{"formula": "CsLaP4O12", "sg": "P21", "xc": "PBE+D3", "formation energy [eV/atom]": -2.5}
{"formula": "spinel MnCr2S4", "sg": "Fd-3m", "xc": "r2SCAN", "net magnetic moment [μB/atom]": 0.9, "experimental value": "net moment = 0.176 μB/atom (roughly, in a non-collinear structure of the Yafet–Kittel type, at 1.8 K, by SQUID magnetometry, on a single crystal)"}
{"formula": "chalcopyrite silver thiogallate", "sg": "I-42d", "xc": "vdW-DF3-opt2", "formation energy [eV/atom]": -0.5, "experimental value": "formation enthalpy = -302.8 kJ/mol (298 K, EMF)"}
{"formula": "ScAg2", "sg": "I4/mmm", "xc": "LAK", "formation energy [eV/atom]": -0.1}
{"formula": "Rb2In2Te6O16", "sg": "P-1", "xc": "r2SCAN+rVV10", "lattice constant a [Å]": 5.758, "lattice constant b [Å]": 7.552, "lattice constant c [Å]": 11.132, "cell angle α [degrees]": 79.58, "cell angle β [degrees]": 89.30, "cell angle γ [degrees]": 70.06}
{"formula": "gamma′-Ni3Al", "sg": "Pm-3m", "xc": "revTPSS", "net magnetic moment [μB/atom]": 0.2, "experimental value": "saturation moment per atom = 0.0575 μB (L12)"}
{"formula": "MnCo2Ge", "sg": "Fm-3m", "xc": "revPBE+D3", "net magnetic moment [μB/atom]": 1.2, "experimental value": "saturation moment per atom = 1.27 μB (low temperature compared to Tc, SQUID magnetometry)"}
{"formula": "rock-salt KCl", "sg": "Fm-3m", "xc": "SCAN", "formation energy [eV/atom]": -2.3, "experimental value": "formation enthalpy = -436.5 kJ/mol (298 K)"}
{"formula": "orthorhombic beryllium silicon nitride", "sg": "Pna21", "xc": "revPBE", "lattice constant a [Å]": 5.023, "lattice constant b [Å]": 5.803, "lattice constant c [Å]": 4.723, "experimental value": "a = 4.977, b = 5.747, c = 4.674 Å (diffraction, on the paper's own axes)"}
{"formula": "Heusler Mn2VAl", "sg": "Fm-3m", "xc": "BLYP", "volume [Å³/atom]": 13}
{"formula": "Ru3Sn7", "sg": "Im-3m", "xc": "r2SCAN+D3", "volume [Å³/atom]": 20, "experimental value": "volume = 20.46 Å³/atom (293 K, diffraction)"}
{"formula": "Na2CdGe2Se6", "sg": "Cc", "xc": "SCAN", "calculated least direct gap [eV]": 1.78}